DFT results

formula, space group, case, method, remark, result, observed
hexagonal Mn3Ni3BiP2, P-6, -, SevenNet-l3i5 (machine-learned potential), -, lowest zone-center optical phonon frequency (negative if imaginary) 63.51 cm^-1, -
Pb2HfRuO6, I4/m, -, MACE-MPA-0 (machine-learned potential), -, lowest zone-center optical phonon frequency (negative if imaginary) -43.63 cm^-1, -
cubic Cu2AuSb, F-43m, -, GGA-PBEsol, -, lowest zone-center optical phonon frequency (negative if imaginary) 53.23 cm^-1, -
grattarolaite (Fe3PO7), R3m, -, PET-OMat-S (machine-learned potential), not the ground state, lowest zone-center optical phonon frequency (negative if imaginary) 38.76 cm^-1, -
cubic cesium hexachloroplatinate, Fm-3m, -, r²SCAN, -, lowest zone-center optical phonon frequency (negative if imaginary) 51.64 cm^-1; mean electronic dielectric constant ε_∞ 2.996; mean long-wavelength refractive index 1.731; birefringence n_∥ − n_⊥ relative to the optic axis 0.000, refractive index 1.757 (on a powder)
trigonal titanium disulfide, P-3m1, -, vdW-DF-cx, -, lowest zone-center optical phonon frequency (negative if imaginary) 152.0 cm^-1, -
LaPbAlNbO6, F-43m, -, MACE-MPA-0 (machine-learned potential), -, lowest zone-center optical phonon frequency (negative if imaginary) -142.2 cm^-1, -
monoclinic Ge3Si, C2/m, (001) in-plane biaxial strain of -3%, GGA-PBEsol, -, lowest zone-center optical phonon frequency (negative if imaginary) 38.43 cm^-1, -
ReO3-type tungsten trioxide, -, "+2.4% strain along [111], no Poisson relaxation", MACE-MPA-0 (machine-learned potential), -, lowest zone-center optical phonon frequency (negative if imaginary) -164.1 cm^-1, -
trigonal Zn2STe, P3m1, (11-20) in-plane biaxial strain of -2.25%, PET-OMat-S (machine-learned potential), -, lowest zone-center optical phonon frequency (negative if imaginary) 43.15 cm^-1, -
YAl4N5, Immm, -, MACE-MPA-0+D3(BJ) (machine-learned potential), -, lowest zone-center optical phonon frequency (negative if imaginary) -236.6 cm^-1, -
monoclinic In2B2PSbAs2, C2, -, GGA-PBE, -, lowest zone-center optical phonon frequency (negative if imaginary) 71.20 cm^-1, -
CuAu-ordered GaAlAs2, P-4m2, +2% uniaxial strain along [001], PET-OMat-S (machine-learned potential), -, lowest zone-center optical phonon frequency (negative if imaginary) 87.29 cm^-1, -
AuCu3-type ScGa3, -, -, PET-OMat-S (machine-learned potential), -, lowest zone-center optical phonon frequency (negative if imaginary) 122.6 cm^-1, -
CdZnSe2, P3m1, -, PBE+D4, -, lowest zone-center optical phonon frequency (negative if imaginary) 35.06 cm^-1, -
cubic Li3Cu, Pm-3m, -, GGA-PBEsol, -, lowest zone-center optical phonon frequency (negative if imaginary) 193.1 cm^-1, -
rhombohedral BiRuAl2O6, R3, -, PET-OMat-S (machine-learned potential), -, lowest zone-center optical phonon frequency (negative if imaginary) 128.8 cm^-1, -
L10-ordered MnGa, -, -, GGA-PBEsol, -, lowest zone-center optical phonon frequency (negative if imaginary) 195.4 cm^-1, -
orthorhombic BiSbS2I2, Pmn21, under uniaxial strain of +1.5% in the [100] direction, PBE+D3(BJ), -, lowest zone-center optical phonon frequency (negative if imaginary) 28.62 cm^-1, -
β-cobalt aluminide, -, under uniaxial strain of +1.5% in the [001] direction, PET-MAD-S 1.6 (machine-learned potential), -, lowest zone-center optical phonon frequency (negative if imaginary) 348.1 cm^-1, -
rhombohedral yttrium orthoaluminate, R3, -, MACE-MPA-0 (machine-learned potential), -, lowest zone-center optical phonon frequency (negative if imaginary) 153.5 cm^-1, -
trigonal Al3P2As, P3m1, (10-10) in-plane biaxial strain of +2.25%, PET-MAD-S 1.6 (machine-learned potential), -, lowest zone-center optical phonon frequency (negative if imaginary) 81.27 cm^-1, -
Sn3Si5, P-43m, -, GGA-PBEsol, -, lowest zone-center optical phonon frequency (negative if imaginary) 65.05 cm^-1, -
orthorhombic TaNb, Cmmm, -, GGA-PBEsol, -, lowest zone-center optical phonon frequency (negative if imaginary) 116.8 cm^-1, -
rutile tin dioxide, P42/mnm, (001) in-plane biaxial strain of +1%, GGA-PBE, -, lowest zone-center optical phonon frequency (negative if imaginary) 116.1 cm^-1, -
monoclinic W2NbCN2, Pm, -, MACE-MPA-0 (machine-learned potential), -, lowest zone-center optical phonon frequency (negative if imaginary) 69.03 cm^-1, -
tetragonal La3TiAl2O9, P4/mmm, -, SevenNet-l3i5 (machine-learned potential), -, lowest zone-center optical phonon frequency (negative if imaginary) 52.22 cm^-1, -
tetragonal GeSc2Te4, I-4m2, -, PET-OMAD-S (machine-learned potential), -, lowest zone-center optical phonon frequency (negative if imaginary) -28.92 cm^-1, -
trigonal CdZnSeTe, P3m1, (0001) in-plane biaxial strain of +1%, Stillinger-Weber (force field), -, lowest zone-center optical phonon frequency (negative if imaginary) 68.88 cm^-1, -
trigonal SnSi2C3, P3m1, -, GGA-PBE, -, lowest zone-center optical phonon frequency (negative if imaginary) 132.6 cm^-1; mean electronic dielectric constant ε_∞ 7.908, -
Sr2AlBiO6, P4/mmm, -, SevenNet-l3i5 (machine-learned potential), -, lowest zone-center optical phonon frequency (negative if imaginary) -81.90 cm^-1, -
rhombohedral ScBN2, R3m, -, GGA-PBEsol, -, lowest zone-center optical phonon frequency (negative if imaginary) 165.0 cm^-1, -